Computed values

Calculations on PtNiGe₂ in Pmc2₁ with PBE yield an E_form of -0.39 eV per atom.

With HSE06, we obtain for an ultrathin sheet of MoSe₂ (180°-twisted bilayer with Se in the hollow position) a calculated E_gap of 1.74 eV.

With r2SCAN+rVV10, we obtain for an ultrathin sheet of TaS₂ (parallel-stacked bilayer, S on top of S) a density of states N(E) averaged over approximately E_F ± 0.2 eV of 0.513 states/eV per atom.

Calculations on BaSrZnMoO₆ in R3̄m (m/n superlattice, m = 2, n = 2) with PBEsol (remark: doubtful: it includes the strain energy of another functional's geometry) yield an E_form of -2.42 eV per atom.

With r2SCAN+D4, we obtain for an ultrathin sheet of BiSbTe₃ (bilayer, 180° twist, Te on top of Te) (remark: doubtful) an IP of 5.01 eV.

Calculations on MnSO₄ in Cmcm with PBE yield a lattice parameter along the a axis of 5.337 Å, a lattice constant b of 8.200 Å, a cell length c of 6.947 Å, a ρ of 3.299 g/cm3, a mean nearest-neighbour (NN) spacing of 1.594 Å and an average distance from Mn to its 6 nearest neighbors of 2.221 Å. Measurements on it find a = 5.267, b = 8.046, c = 6.848 Å (diffraction, on the paper's own axes) and a density of 3.46 g/cm³ (α, X-ray density, from lattice constants).

Calculations on Pb2GeSi in P-4m2 with SevenNet-0 (machine-learned potential) yield an elastic constant C44 of 8.71 GPa and a largest normal-mode wavenumber at the simulation cell's Brillouin-zone center of 244.1 cm⁻¹.

With LDA+SOC, we obtain for an ultrathin sheet of ZrS₂ an IP of 6.50 eV.

Calculations on a sheet of In2Te3 (two layers, parallel, Te over In) with PBE+D3(BJ) yield a lattice parameter along the a axis of 4.236 Å, a mean nearest-neighbour (NN) spacing of 2.936 Å, a thickness between the outermost atoms of 16.72 Å and an interlayer separation d (center to center) of 9.743 Å.

Calculations on GaAlAsP in P-4m2 (2 + 2 superlattice) with MACE-MPA-0+D3(BJ) (machine-learned potential) yield an average volume per atom of 21.4 Å³ per atom.

Calculations on an ultrathin sheet of ScSbSe₂Te with HSE06 yield a calculated direct gap E_g,dir of 1.039 eV.

Calculations on TaTiNb₂Re₄ in P2/m (m/n superlattice, m = 1, n = 1) with LAK yield a density of states N(E) averaged over approximately E_F ± 0.4 eV of 0.479 states/eV per atom.

With PBEsol, we obtain for ZnHfO₃ in R3̄c a directional harmonic mean hole mass ⟨1/m_h*⟩⁻¹ of 1.443 mₑ.

With PBE, we obtain for an ultrathin sheet of WSe₂ an electron affinity χ of 3.31 eV.

With MACE-MPA-0 (machine-learned potential), we obtain for Ge2SnSiO8 in P1 (1 + 1 superlattice) a G_Hill of 22.66 GPa, an E_VRH of 47.50 GPa, a largest normal-mode wavenumber at the simulation cell's Brillouin-zone center of 993.8 cm⁻¹, a Poisson's ratio from the Hill-averaged bulk and shear moduli of 0.048, a longitudinal wave velocity of the polycrystalline aggregate of 3.740 km/s and a polycrystalline transverse sound velocity of 2.576 km/s.

Calculations on zinc blende GaAs in F4̄3m with PBEsol yield a directional harmonic mean hole mass ⟨1/m_h*⟩⁻¹ of 0.066 mₑ. In experiments on GaAs (F-43m), the hole mass is 0.51 m_e (300 K).

Calculations on Li2VS2 in Fmm2 with PBEsol yield an average volume per atom of 16.5 Å³ per atom.

With rev-vdW-DF2, we obtain for an ultrathin sheet of Bi₂Te₃ (2L, θ = 180°, Te aligned over a deeper Te atom) (remark: doubtful) an IP of 5.16 eV.

Calculations on an ultrathin sheet of SnS₂ (bilayer, one layer rotated by 180°, S directly above Sn) with PBE+D3(BJ) yield an electron affinity χ of 5.30 eV.

Calculations on an ultrathin sheet of PtSSe with rSCAN yield a calculated E_gap of 1.72 eV.

Calculations on ZrSnS₄ in Cmmm with SCAN yield a density of states N(E) averaged over approximately E_F ± 0.4 eV of 0.071 states/eV per atom.

Calculations on a sheet of GeSe with LDA (remark: doubtful) yield an IP of 6.09 eV.

With HSE06, we obtain for an ultrathin sheet of GeBrI (bilayer, 180° twist, I on top of I) a calculated direct gap E_g,dir of 2.970 eV.

With LDA, we obtain for an ultrathin sheet of WSeTe (remark: doubtful) an IP of 4.88 eV.